Computed values

According to PBEsol, Mg3MnO4 (C2/m) (-1.5% uniaxial strain along [001]) has a cell length a of 10.06 angstrom, a b-axis lattice constant of 3.012 angstrom, a lattice parameter c of 5.155 angstrom, a mass per unit volume of 4.145 g cm⁻³, a mean nearest-neighbour (NN) spacing of 2.100 angstrom and a d_min(Mg–first shell) of 2.091 angstrom.

At the HSE06 level, PbGeMo2Te6 (No. 146) shows a largest single-site spin moment (m_max) of 2.331 μ_B.

According to PBE, GaAlN2 (gallium aluminum nitride) (No. 31) has a volume per atom of 11.2 Å³/atom.

According to PBE0, KMnH3 (potassium manganese hydride) (No. 221) (fixed RbMnH3 cell) has a net magnetic moment μ of 0.00 Bohr magnetons per atom.

Experiment gives unstrained GaP (zinc blende, F-43m) a highest zone-centre phonon of 367 cm⁻¹ (Raman spectroscopy). At the LDA level, GaP (P63mc) (on the lattice of GaAs) (remark: without LO-TO splitting) shows a highest-frequency Γ mode without LO–TO splitting of 323 cm⁻¹.

According to r2SCAN+D3(BJ), Cs3HI2 (No. 123) has a theoretical E_g of 3.36 eV.

According to PBE+U, RbMn3As5O19 (No. 8) has a largest single-site spin moment (m_max) of 3.240 μ_B.

At the PBE+U level, ScV2SbO6 (R3) shows a formation energy of -2.54 eV atom⁻¹.

At the PBE level, VWO4 (vanadium tungsten oxide) (No. 31) shows a net magnetic moment μ of 0.30 Bohr magnetons per atom.

At the SevenNet-l3i5 (machine-learned potential) level, CuGaF4 (copper gallium fluoride) (No. 65) shows a formation energy of -2.05 eV atom⁻¹.

At the PBEsol level, a 2D sheet of W2MoS3Se3 (uniaxial strain of +2.4% in the sheet plane, transverse to the shortest primitive vector, no Poisson relaxation) shows an E_strain of 6.416 meV/atom and a σ_2D (uniaxial, tensile positive) of 3.015 N/m.

According to PBE, HfNb2MoN4 (Cm) (+0.75% uniaxial strain along [001]) has a longest Mo–neighbour distance in the first coordination sphere of 2.195 angstrom and a mean strain normal to the load axis of -0.193 %.

According to PET-MAD-S 1.6 (machine-learned potential), Mg2In2O5 (magnesium indium oxide) (No. 194) (-1% equibiaxial strain in (11-20)) has an E_strain of 1.378 meV/atom and an average in-plane stress (tensile positive) of -1.700 GPa.

At the PBE level, VCo2Ni (R-3m) shows a net magnetic moment μ of 0.00 Bohr magnetons per atom.

At the PET-OMat-S (machine-learned potential) level, Rb2LiMnF6 (rubidium lithium manganese fluoride) (No. 225) shows a volume per atom of 14.6 Å³/atom.

At the LDA level, PbCdTe2 (R-3m) shows a DOS within ~0.2 eV of E_F of 0.152 states/eV per atom and an average Fermi velocity of 5.182 10⁵ m/s.

At the PBE+D3 level, Ga3P2As (No. 44) shows a formation energy of -0.41 eV atom⁻¹.

According to PBE0@PBE, Al2AsP (No. 115) (under uniaxial strain of -1.5% in the [001] direction) has a theoretical E_g of 2.47 eV.

According to rigid-ion Morse (force field), rhombohedral BaTiO3 (shear strain of +1.5% between the [0001] and [11-20] directions) (remark: doubtful) has an E_strain of 0.683 meV/atom and a τ of 1.137 GPa.

In experiments on unstrained CdTeMoO6 (tetragonal, P-421m), the band gap is 3.59 eV. At the HSE06@PBE level, CdTeMoO6 (No. 113) (-1% equibiaxial strain in (001)) shows a theoretical lowest direct band-gap energy E_dir of 4.704 eV.

At the revTPSS level, Ca2FeMoSb4 (calcium iron molybdenum antimonide) (No. 115) (at 6 GPa) shows a DOS within ~0.2 eV of E_F of 0.483 states/eV per atom, a degree of spin polarisation around E_F of -3.52 % and a largest single-site spin moment (m_max) of 2.353 μ_B.

According to HSEsol, Ba2RuSnO6 (barium ruthenium tin oxide) (No. 123) (remark: doubtful) has a largest single-site spin moment (m_max) of 1.120 μ_B.

According to PBE+D3(BJ), WPCl (No. 187) has a formation energy of 0.01 eV atom⁻¹.

At the PBEsol level, K2NiF4-type Sr2ZrO4 (-3% equibiaxial strain in (001)) shows a volume per atom of 14.6 Å³/atom.